First-principles data

Formula & Space group & Case & Method & Remark & Result & observed \\
\hline
CdZn2O3 & P3m1, trigonal & ε_biax = +2% in the (0001) plane, all other strains zero & GGA-PBE & - & average nearest-neighbor distance 2.043 Å; d_min(Cd–first shell) 2.185 Å; largest Cd–ligand distance in the first coordination shell 2.258 Å & - \\
YLuAl2O6 & P-3m1, trigonal & P = 20 GPa & PBE0 & - & theoretical band-gap energy 6.81 eV & - \\
Mn2PCl & Cm, monoclinic & - & GGA-PBEsol & - & atomic volume 14.4 Å³/atom & - \\
AgSe3 & P4/mmm & - & r2SCAN+D3(BJ) & doubtful: it includes the strain energy of another functional's geometry & formation energy 0.17 eV/atom & - \\
TaNb3S7Te & Cm, monoclinic & - & SevenNet-l3i5 (machine-learned potential) & doubtful: it includes the strain energy of another functional's geometry & formation energy -0.94 eV/atom & - \\
KLaSn2O6 & Fm-3m & - & GGA-PBE & doubtful: it includes the strain energy of another functional's geometry & formation energy -1.98 eV/atom & - \\
LaAu3SiAl & P2/m & on the lattice of LaAu3GaAl & GGA-PBE & - & density of states within about 0.2 eV of the Fermi energy 0.386 states/eV per atom & - \\
cubic zirconium oxide sulfide & - & - & GGA-PBEsol & - & atomic volume 15.3 Å³/atom & volume = 15.40 Å³/atom (diffraction) \\
InGaScAlO6 & Cm, monoclinic & +1.5% (001) biaxial strain & GGA-PBE & - & largest Sc–ligand distance in the first coordination shell 2.306 Å; out-of-plane strain normal to (001) -0.876 % & - \\
HfZr3C3N & R3m, rhombohedral & +0.8% (0001) biaxial strain & MS2 & - & density of states within about 0.2 eV of the Fermi energy 0.155 states/eV per atom & - \\
CsKHCl & P4mm, tetragonal & uniaxial [001] strain of +2.4%, laterally clamped & optB88-vdW & - & average electron effective mass 0.86 m_e & - \\
W3MoFe8 & P3m1 & -1% biaxial strain in the (10-10) plane & GGA-PBE & doubtful & atomic volume 12.1 Å³/atom & - \\
KLaBi & I4/mmm, tetragonal & +2.25% shear, axes [001] and [100] & PBE+D4 & - & density of states within about 0.2 eV of the Fermi energy 0.668 states/eV per atom & - \\
BaSn2PAs & P4mm & at 6 GPa & GGA-PBEsol & - & atomic volume 29.0 Å³/atom & - \\
CoSi (cobalt monosilicide) & Fm-3m, cubic & - & GGA-PBE & - & atomic volume 12.8 Å³/atom & - \\
HfSnS4 & P-3m1, trigonal & - & PBE+D3(BJ) & - & static relative permittivity 22.3 & - \\
Fe2Co3Ni & Cm & +2.25% biaxial strain in the (100) plane, other dimensions held & EAM (force field) & - & strain energy 13.60 meV atom⁻¹; average in-plane normal stress (+ tensile, − compressive) 8.107 GPa & - \\
WMo3Te8 & P-6m2, hexagonal & +1.2% (0001) biaxial strain & GGA-PBE & - & theoretical lowest direct bandgap 0.886 eV & - \\
fluorite-type AuGa2 & - & - & r2SCAN meta-GGA & - & atomic volume 19.0 Å³/atom & volume = 18.57 Å³/atom (diffraction) \\
Cu4SSe & Amm2, orthorhombic & - & PW91 & - & theoretical lowest direct bandgap 0.415 eV & - \\
Li2HOI & Pnma & - & GGA-PBEsol & without LO-TO splitting & ω_max(Γ) 3504 cm-1 & - \\
2H-WSe2 & P63/mmc & +2.4% biaxial strain in the (0001) plane & GW (G₀W₀@PBEsol) & - & theoretical band-gap energy 1.18 eV & unstrained WSe2 (2H, P63/mmc): band gap = 1.2 eV \\
Fe3Co4Ni5 & Pmm2, orthorhombic & +3.6% shear, axes [001] and [010] & SevenNet-l3i5 (machine-learned potential) & - & strain energy 6.238 meV atom⁻¹; tangential stress 5.073 GPa & - \\
In4Se3S & P3m1, trigonal & - & PBE+D3(BJ) & - & a 3.983 Å; unit-cell edge length c 16.56 Å; theoretical density 5.316 g/cm³; average nearest-neighbor distance 2.623 Å & - \\
VS2 (vanadium(IV) sulfide) & - & ultrathin sheet & r2SCAN meta-GGA & doubtful & ionisation energy 5.77 eV & - \\
Ga2SeS & P63mc, hexagonal & +2% [1-100] uniaxial strain & PBE+D3(BJ) & doubtful & relative permittivity εr (electronic contribution, averaged over directions) 7.226; mean long-wavelength refractive index 2.688 & unstrained Ga2SeS (alloy, P63/mmc): electronic permittivity = 6.21 (single-oscillator fit of optical refractive index) \\
rock-salt lanthanum monotelluride & Fm-3m, cubic & - & DFT-LDA & - & density of states within about 0.2 eV of the Fermi energy 0.564 states/eV per atom; mean magnitude of the group velocity on the Fermi surface 8.340 10⁵ m/s; G_Hill 23.69 GPa; Hill-averaged Young's modulus 63.62 GPa; second-order elastic constant C11 174.2 GPa; second-order elastic constant C12 13.89 GPa & - \\
ZrMo5N6 & C2/m, monoclinic & -0.8% (001) biaxial strain & r2SCAN meta-GGA & - & a 14.87 Å; unit-cell edge length b 2.880 Å; unit-cell edge length c 5.749 Å; theoretical density 8.838 g/cm³; average nearest-neighbor distance 2.159 Å; d_min(N–first shell) 2.143 Å & - \\
IrCoSi2 & Pmn21 & - & DFT-LDA & - & density of states within about 0.2 eV of the Fermi energy 0.403 states/eV per atom & - \\
Si2CGe & Pmn21, orthorhombic & -0.75% (001) biaxial strain & GGA-PBE & doubtful & strain energy 1.237 meV atom⁻¹ & - \\
MnNiF4 & Cmmm, orthorhombic & - & PBE+U & - & magnetic moment per atom 0.50 μB per atom & - \\
Pb2HfTiO6 & Pmm2, orthorhombic & +1.6% (001) biaxial strain & GGA-PBE & - & strain energy 3.999 meV atom⁻¹; average in-plane normal stress (+ tensile, − compressive) 3.088 GPa & - \\